Simulation summary

SCAN+rVV10 gives Re$_2$W$_2$S$_5$Te$_3$ in P3m1 a formation energy of -0.37 eV/atom.
LDA gives Y$_4$Sb$_3$Bi in P2/c (remark: doubtful: it includes the strain energy of another functional's geometry) an energy relative to the I4/mmm order of -1.466 meV/atom.
r2SCAN+SOC predicts that CoAl2 in I4/mmm (on the lattice of RuAl2) has a net magnetic moment of 0.33 μB/atom.
PBEsol+D3(BJ) gives chalcopyrite ZnGeAs$_2$ in I$\bar{4}$2d ((100) biaxial strain, ε = +1%) (remark: doubtful: the gap is so narrow that the bands may be crossed or inverted) a calculated smallest direct gap of 0.068 eV. In the lab, unstrained ZnGeAs2 (I-42d) shows a band gap of 1.15 eV.
r2SCAN gives ZnBe$_3$S$_3$Te in Pm a mean electron effective mass of 0.47 m_e.
r2SCAN+rVV10 predicts that CSe$_2$ in P6$_3$/mmc has a density of states within about 0.2 eV of the Fermi level of 0.592 states/eV per atom and an energy relative to the Cmce structure of 988.3 meV/atom.
rVV10 gives C10H2I2O2S2 in C2/c a volume of 15.6 Å³/atom.
r2SCAN gives PdNiSrSi in P$\bar{6}$m2 a lattice constant a of 4.143 Å, a lattice constant c of 10.67 Å, a density of 5.881 g/cm³ and a mean distance to the nearest neighbour of 2.597 Å.
r2SCAN gives SiC in P$\bar{4}$m2 ((001) biaxial strain, ε = +1%) a density of states within about 0.2 eV of the Fermi level of 0.257 states/eV per atom, an energy relative to the unstrained cell of 1.486 meV/atom and a mean in-plane stress, positive in tension of 2.069 GPa.
GAM gives C6Cl2N2S4 in P21/c (at 6 GPa) (remark: doubtful) a hole mass (harmonic mean over directions) of 1.325 m_e.
PET-OMat-S (machine-learned potential) gives Ru4Co2MnNi in Amm2 (remark: without LO-TO splitting) a highest zone-center phonon frequency of 264 cm-1.
vdW-DF3-opt2 predicts that TlHgSbBr6 in P312 has a hole mass (harmonic mean over directions) of 8.710 m_e.
PET-OMat-S (machine-learned potential) predicts that Zn$_3$Pt$_2$Sr in Cmcm has a bulk modulus of 83 GPa.
SCAN+rVV10 gives BaSb in P6$_3$/mmc a density of states within about 0.2 eV of the Fermi level of 1.135 states/eV per atom, a mean Fermi velocity of 3.415 10⁵ m/s and an energy relative to the P-62m structure of 382.4 meV/atom.
PBEsol predicts that KNaTa2O6 in Amm2 (at 10 GPa) has a calculated smallest direct gap of 2.432 eV.
SevenNet-0 (machine-learned potential) predicts that LaPtSbO6 in P-31m has a shear modulus (Hill average) of 36.20 GPa, a Young's modulus (Hill average) of 97.60 GPa, a highest zone-centre vibration of the computed cell of 635.5 cm⁻¹, an energy relative to the P312 order of 22.18 meV/atom, a Poisson's ratio (Hill average) of 0.348 and a longitudinal speed of sound in a polycrystal of 4.699 km/s.
rev-vdW-DF2 predicts that Pb$_3$Cl$_4$Br$_2$ in P$\bar{3}$m1 has a mean electron effective mass of 0.43 m_e.
PET-OMat-S (machine-learned potential) predicts that Co$_4$Rh in I4/m (remark: without LO-TO splitting) has a highest zone-center phonon frequency of 226 cm-1.
PBEsol predicts that VYSe$_4$ in I4$_1$/a has a formation energy of -0.91 eV/atom.
PBEsol+DMFT gives Al4ZrNbO10 in Amm2 a largest lasting moment of a d shell in the paramagnet of 0.838 μB and a largest instantaneous moment of a d shell of 1.498 μB.
PET-OMat-S (machine-learned potential) predicts that RuNbO$_4$ in Cmmm has a lowest optical phonon at the zone centre (negative if imaginary) of -85.91 cm⁻¹.
PBEsol predicts that Cu$_2$ThSb$_2$ in P$\bar{3}$m1 has a density of states within about 0.2 eV of the Fermi level of 0.175 states/eV per atom.
PET-OMat-S (machine-learned potential) gives NiPd$_6$Co$_2$ in Fmmm a volume of 13.9 Å³/atom.
MACE-MPA-0 (machine-learned potential) gives Sn$_3$Ag$_2$SiAs$_6$ in P1 a formation energy of -0.02 eV/atom.
HSEsol gives AgNiTi$_4$ in P4/mmm a bulk modulus of 145 GPa.
r2SCAN predicts that Re$_2$SiGe in P2$_1$ has a volume of 14.1 Å³/atom.
PBEsol gives B$_4$P$_3$As in I$\bar{4}$2m (under uniaxial strain of -3% in the [001] direction, other dimensions fixed) (remark: doubtful) a mean electronic relative permittivity of 9.583 and a long-wavelength refractive index (mean over directions) of 3.096.
PBEsol gives InBi2 in P6/mmm a volume of 29.9 Å³/atom.
PET-OMat-S+D3(BJ) (machine-learned potential) gives NbTa$_3$O$_{10}$ in Cm ((001) biaxial strain, ε = -1.6%) an energy relative to the unstrained cell of 9.414 meV/atom and a mean in-plane stress, positive in tension of -6.079 GPa.
HSE06 gives ScYO$_4$ in Cm a calculated smallest direct gap of 5.599 eV.
r2SCAN gives Hf$_2$Ti$_3$W$_2$N$_7$ in R3m a formation energy of -1.32 eV/atom.
PBEsol gives Au$_3$Ag$_2$MgLi in C2 a lowest optical phonon at the zone centre (negative if imaginary) of 45.29 cm⁻¹.